Crystal	Space group	System	Method	Average volume per atom [A^3/atom]	experimental value
MoSeTe	P6̄m2	uniaxial strain ε = +1.5% along [11̄00]	optB88-vdW	24.5	-
MgZnO₂	P4/mmm	uniaxial strain ε = -0.8% along [110]	rigid-ion Morse (force field)	9.3	-
Mg₂Cd₂Zn₃Te₇	R3m	-	SevenNet-0+D3(BJ) (machine-learned potential)	31.3	-
Cd4ZnSe4Te	R3m	+2% uniaxial strain along [0001]	MACE-MPA-0+D3(BJ) (machine-learned potential)	29.0	-
WVF6Cl2	Fm-3m	-	PET-OMat-S (machine-learned potential)	15.2	-
LiNa2CuSe2	P-6m2	-	SevenNet-l3i5 (machine-learned potential)	20.3	-
PbGeAs₂	R3m	-	rev-vdW-DF2	30.6	-
zincblende tantalum carbide	-	-	SCAN	13.8	TaC (Fm-3m): volume = 11.04 Å³/atom (diffraction)
ReMoSTe₃	P3m1	-	rVV10	24.1	-
RhPtCuAl	F4̄3m	under 9 GPa pressure	SevenNet-0 (machine-learned potential)	13.4	-
InGaN₂	P3m1	uniaxial strain ε = +2.4% along [0001]	AM05	13.6	-
Pb₄GeSn₃	P2	-	PET-OMat-S (machine-learned potential)	38.3	-